{"compound": "Ba4SbO6", "space_group": "R-3c", "method": "r²SCAN", "density ρ [g/cm3]": 6.203, "nearest-neighbor distance averaged over all atoms [Å]": 2.393, "cell parameter a [Å]": 10.47, "lattice constant c [Å]": 12.97, "mean distance between the antimony site and the 6 closest atoms [Å]": 2.171}
{"compound": "tetragonal Ba2SrRuO6", "space_group": "I4/m", "method": "HSE06", "magnetic moment per atom [μ_B/atom]": 0.20}
{"compound": "monoclinic magnesium metasilicate", "space_group": "P2_1/c", "method": "PBEsol", "V/N [A^3/atom]": 10.5, "expt.": "MgSiO3 (Pbca): volume 10.39 Å³/atom (diffraction)"}
{"compound": "TaWZrS6", "space_group": "Cm", "method": "r²SCAN+D3(BJ)", "theoretical band gap [eV]": 0.00}
{"compound": "triclinic Al7N3Sb2As2", "space_group": "P1", "method": "PBEsol", "formation energy from the elements [eV/atom]": -0.52}
{"compound": "Zn2MnPN4", "space_group": "Amm2", "method": "HSE06", "theoretical band gap [eV]": 1.07}
{"compound": "Pt2TeSe", "space_group": "P4/mmm", "method": "r²SCAN", "formation energy from the elements [eV/atom]": -0.10}
{"compound": "NbRh4Al5", "space_group": "P4/mmm", "method": "r²SCAN", "density ρ [g/cm3]": 7.647, "nearest-neighbor distance averaged over all atoms [Å]": 2.598, "cell parameter a [Å]": 2.960, "lattice constant c [Å]": 15.85, "mean distance between the niobium site and the 12 closest atoms [Å]": 2.889}
{"compound": "tetragonal CrFe5Pd2", "space_group": "I4/mmm", "method": "PET-OMat-S (machine-learned potential)", "formation energy from the elements [eV/atom]": 0.06}
{"compound": "WTa6", "space_group": "I4/mmm", "method": "EAM (force field)", "shear modulus (VRH average) [GPa]": 75.35, "aggregate Young's modulus Y (VRH) [GPa]": 201.2, "elastic stiffness constant C11 [GPa]": 272.6, "elastic stiffness constant C12 [GPa]": 166.4, "elastic stiffness constant C13 [GPa]": 167.2, "elastic stiffness constant C33 [GPa]": 288.0}
{"compound": "L12 AuCu3", "method": "EAM (force field)", "V/N [A^3/atom]": 13.2, "expt.": "volume 13.08 Å³/atom (diffraction)"}
{"compound": "monoclinic Ir2SnPb7", "space_group": "Cm", "system": "+1.5% (001) biaxial strain", "method": "r²SCAN-L", "DOS near E_F (about ±0.2 eV) [states/eV per atom]": 0.468}
{"compound": "cubic gallium bismuthide", "space_group": "Pm-3m", "method": "LDA", "V/N [A^3/atom]": 23.8}
{"compound": "rhombohedral Ca2Ni3As", "space_group": "R-3m", "method": "PBEsol", "formation energy from the elements [eV/atom]": -0.40}
{"compound": "hexagonal krypton", "space_group": "P6_3/mmc", "system": "+1% [1-100] uniaxial strain", "method": "LDA", "remark": "without LO-TO splitting", "highest optical phonon frequency at Γ [cm^-1]": 65}
{"compound": "monoclinic CoI3", "space_group": "C2/m", "system": "+0.8% [010] uniaxial strain", "method": "rev-vdW-DF2", "remark": "doubtful", "orientationally averaged effective hole mass (harmonic average) [m0]": 1.453}
{"compound": "Bi3S3O2", "space_group": "I4/mmm", "system": "at 4 GPa", "method": "HSE06+D3", "cell parameter a [Å]": 3.874, "lattice constant c [Å]": 41.34, "density ρ [g/cm3]": 8.082, "nearest-neighbor distance averaged over all atoms [Å]": 2.370, "shortest O–neighbor distance in the first coordination shell [Å]": 2.310, "longest O–X distance (X = first-shell neighbor) [Å]": 2.310, "expt.": "Bi3S3O2 (I4/mmm) at ambient pressure: a = 3.967, c = 41.285 Å (diffraction)"}
{"compound": "monoclinic IrSnS4", "space_group": "P2/m", "method": "HSE06+D3(BJ)", "V/N [A^3/atom]": 18.0}
{"compound": "SrAg2GeS2Se2", "space_group": "C2", "method": "PBE0-1/3", "theoretical band gap [eV]": 2.40}
{"compound": "α-tetrathiafulvalene (C6H4S4)", "space_group": "P21/c", "method": "HSE06+D3(BJ)", "theoretical direct band gap [eV]": 2.180, "orientationally averaged effective hole mass (harmonic average) [m0]": 1.954}
{"compound": "W2CoNiAl4", "space_group": "P4/mmm", "method": "HSE06", "DOS near E_F (about ±0.2 eV) [states/eV per atom]": 0.218}
{"compound": "cubic Nb8Ta3AlMo4", "space_group": "Pm-3m", "method": "r²SCAN", "cell parameter a [Å]": 6.509, "density ρ [g/cm3]": 10.22, "nearest-neighbor distance averaged over all atoms [Å]": 2.814}
{"compound": "rhombohedral LiBi2NbO6", "space_group": "R3", "system": "ordered, space group R3, 40% unlike pairs", "method": "MGGAC", "remark": "doubtful: a label or description may not fit the structure that was computed", "theoretical band gap [eV]": 2.62}
{"compound": "cubic tellurium", "space_group": "Pm-3m", "method": "PET-MAD-S 1.6 (machine-learned potential)", "shear modulus (VRH average) [GPa]": 8.96, "aggregate Young's modulus Y (VRH) [GPa]": 25.29, "VRH Poisson's ratio": 0.412, "expt.": "Te (A8, P3121): Young's modulus 41.2 GPa; Te (hexagonal, P3121): Poisson's ratio 0.33; Te (trigonal, P3121): shear modulus 16 GPa"}
{"compound": "rhombohedral lithium aluminum disulfide", "space_group": "R-3m", "method": "PET-OMat-S (machine-learned potential)", "remark": "doubtful: the cell is unstable against strain in DFT", "elastic stiffness constant C11 [GPa]": 117.0, "elastic stiffness constant C12 [GPa]": 31.45, "elastic stiffness constant C13 [GPa]": 18.46, "elastic stiffness constant C33 [GPa]": 181.5, "elastic stiffness constant C44 [GPa]": -11.47}
{"compound": "orthorhombic La4Au3Ag", "space_group": "Pmm2", "method": "LDA", "DOS near E_F (about ±0.2 eV) [states/eV per atom]": 0.803}
{"compound": "monoclinic LaZnHfAs3", "space_group": "P2_1/m", "method": "PET-MAD-S 1.6 (machine-learned potential)", "frequency of the lowest Γ-point optical mode (negative values denote imaginary frequencies) [cm^-1]": 45.54}
{"compound": "IrNiCuAl", "space_group": "Pmmm", "method": "PBEsol", "formation energy from the elements [eV/atom]": -0.38}
{"compound": "tetragonal Au2Sn3Pb", "space_group": "P-4m2", "method": "HSE06", "remark": "doubtful: it includes the strain energy of another functional's geometry", "energy per atom referenced to the Pn-3m atomic arrangement [meV per atom]": -4.494}
{"compound": "epsilon-FeSi", "space_group": "P213", "method": "GW (G0W0@PBE)", "theoretical direct band gap [eV]": 0.298, "expt.": "smallest direct gap 0.08 eV (single crystal, 4.2 K, infrared reflectivity and THz spectroscopy)"}
{"compound": "hexagonal URhAl", "space_group": "P-62m", "method": "LDA+SOC", "DOS near E_F (about ±0.2 eV) [states/eV per atom]": 1.849, "largest single-site spin moment (m_max) [μ_B]": 1.123, "magnitude of the largest atomic orbital magnetic moment [μ_B]": 1.410, "expt.": "ordered moment 0.94 μB (ZrNiAl type, for U, polarized neutron diffraction)"}
{"compound": "hexagonal HfNi7", "space_group": "P-6m2", "method": "PBEsol+DMFT", "largest screened d-shell local moment in the paramagnetic phase [μ_B]": 0.280, "largest instantaneous d-electron local moment [μ_B]": 1.048, "quasiparticle mass enhancement": 1.796}